First-principles data

| Compound | Case | experiment | Method | Atomic volume [Å^3/atom] |
|---|---|---|---|---|
| wurtzite zinc polonide | under biaxial strain of +3% in the (0001) plane | unstrained ZnPo (F-43m): volume = 31.39 Å³/atom (diffraction) | SG4 | 32.1 |